Calculated properties

* Ga1 S1 (space group #194), started as NiAs type: PET-OMat-S (machine-learned potential) E_form -0.3 eV atom⁻¹; vs measured: Ga1 S1 (hexagonal, P63/mmc): formation enthalpy = -1.084 eV/atom (298 K)
* stannite Cu2HgGeS4 (space group I-42m): hybrid DFT (HSE06) cell volume per atom 20 Å^3/atom; vs measured: volume = 19.84 Å³/atom (diffraction)
* Pb2 Se5 Zn3 (space group #160), at 3 GPa: DFT (PBEsol) calculated Eg (direct) 0.855 eV
* Nb2 Re1 Te8 W1 (space group #25): r2SCAN+rVV10 DOS within ~0.4 eV of EF 0.507 states/eV per atom, shear modulus (VRH average) 26.93 GPa, isotropic Young's modulus in the Voigt–Reuss–Hill (VRH) scheme 65.82 GPa, Poisson's ratio νH in the Hill approximation 0.222
* S3 Se7 Sn3 W2 (space group #156): r2SCAN+rVV10 theoretical density 6.567 g/cm³, avg. NN distance rNN 2.598 Å, lattice parameter a 3.622 Å, unit cell dimension c 30.55 Å, W-site bond length averaged over the 6 nearest neighbours 2.537 Å
* POCl3 (space group Pmn21), at 4.5 GPa: GW (G₀W₀@HSE06) energy at which optical absorption first reaches 10 per micrometre 8.581 eV, optical reflectivity at a wavelength of 589 nm 6.293 %, real part of the complex refractive index at 589 nm 1.670, Im(ñ) at 589 nm 0.000, real part of the complex refractive index at 193 nm 1.819, Im(ñ) at 193 nm 0.000
* cubic BaTiO3 (space group Pm-3m): DFT (LDA) me* 0.57 mₑ; vs measured: BaTiO3 (P4mm): electron mass = 6.5 m_e (n-type)
* CuAl2S3I (space group Cm), +4.5% uniaxial strain along [100], other dimensions held: DFT (r2SCAN) calculated Eg (direct) 1.950 eV
* Hf1 Mo1 S2 Te2 (space group #156): MS-PBEl (remark: doubtful: it includes the strain energy of another functional's geometry) E_form -0.7 eV atom⁻¹
* C6H14F2N2O10Sn2 (space group #2): r2SCAN+rVV10 lattice parameter a 5.919 Å, cell parameter along the b axis 7.511 Å, unit cell dimension c 8.039 Å, theoretical density 2.711 g/cm³, avg. NN distance rNN 1.201 Å, shortest center-to-vertex distance in the O coordination polyhedron 0.967 Å; vs measured: a = 6.045, b = 7.704, c = 8.025 Å (crystal structure determination, on the paper's own axes)
* Bi1 N2 Sb1 Sr6 (space group #225): optB88-vdW (remark: doubtful: it includes the strain energy of another functional's geometry) E_form -1.1 eV atom⁻¹
* Cd1 O6 S1 Ti1 (space group #163): DFT (PBEsol) wavenumber of the lowest-lying optical phonon at the Brillouin zone centre (negative if imaginary) 60.44 cm⁻¹
* Bi2 Te3, 2D slab: DFT (PBEsol) VBM depth below vacuum 5.3 eV
* Au1 Se1 Tl1 (space group #129): r2SCAN+rVV10 compression modulus 41 GPa
* O4 Pb2 Ti1 (space group #139), at 9 GPa: hybrid DFT (HSE06) lattice parameter a 3.827 Å, unit cell dimension c 12.62 Å, theoretical density 9.460 g/cm³, avg. NN distance rNN 2.082 Å, shortest center-to-vertex distance in the O coordination polyhedron 1.913 Å, distance from oxygen to the furthest atom in its first coordination sphere 1.969 Å
* Al5 Co1 Ti2 (space group #123), at 1.5 GPa: DFT (r2SCAN) (remark: doubtful) cell volume per atom 15 Å^3/atom
* C20H8Cl2Mn2O8S2 (space group P-1): rVV10 cell volume per atom 13 Å^3/atom; vs measured: volume = 13.38 Å³/atom (133 K, diffraction)
* Sn3Br4I2 (space group P-3m1), -2% biaxial strain in the (0001) plane: r2SCAN+rVV10 me* 0.50 mₑ
* Ca1 F6 Ti1 (space group #225), -1% biaxial strain in the (001) plane: hybrid DFT (HSE06) calculated Eg (direct) 7.104 eV, energy relative to the unstrained structure 2.416 meV per atom, mean in-plane normal stress in the tension-positive convention -1.877 GPa
* Hg1 Pd1 Y1 (space group #189): PET-MAD-S 1.6 (machine-learned potential) C44 39.43 GPa, Poisson's ratio νH in the Hill approximation 0.352, longitudinal acoustic velocity (polycrystalline average) 3.482 km/s, polycrystalline shear wave velocity 1.665 km/s, elastic Debye temperature θD 200.7 K
* Ag1 Cu4 Ta1 (space group #216): hybrid DFT (HSE06) cell volume per atom 13 Å^3/atom
* Al1 As1 C2 Hf4 (space group #187), on the lattice of Hf4SnC2As: DFT (PBEsol) DOS within ~0.2 eV of EF 0.430 states/eV per atom
* Ag1 K1 O2 (space group #63): CAM-B3LYP (remark: doubtful: it includes the strain energy of another functional's geometry) energy per atom referenced to the Pmmm structure -25.75 meV per atom
* V2GaC MAX phase, +1.2% biaxial strain in the (10-10) plane: DFT (PBEsol) cell volume per atom 12 Å^3/atom
* C2 Ni1 Tb1 (space group #38): DFT (r2SCAN) net spin moment 1.5 μB/atom
* C18H15BrF3NO (space group P1): HSE06+D3(BJ) calculated Eg (direct) 4.586 eV
* C4 Se6 (space group #14): HSE06+D3(BJ) calculated Eg (direct) 1.831 eV
* wadsleyite-type Zn2SiO4, -1.2% biaxial strain in the (100) plane: DFT (r2SCAN) distance from silicon to the furthest atom in its first coordination sphere 1.692 Å, strain component in the direction normal to (100) 0.999 %
* Cu1 P1 Pt1 Te2 (space group #36): DFT (r2SCAN) E_form -0.3 eV atom⁻¹
* B1 Se1 V1 (space group #166): hybrid DFT (HSE06) DOS within ~0.2 eV of EF 0.202 states/eV per atom
* ordered Ga0.5Al0.5N (space group #29): DFT (LDA) calculated Eg (direct) 3.138 eV
* Mg2SnS4 (space group P-3m1): DFT (r2SCAN) hole effective mass (harmonic mean over directions) 0.733 mₑ, shear modulus (VRH average) 26.21 GPa, isotropic Young's modulus in the Voigt–Reuss–Hill (VRH) scheme 67.79 GPa, C11 82.52 GPa, C12 38.52 GPa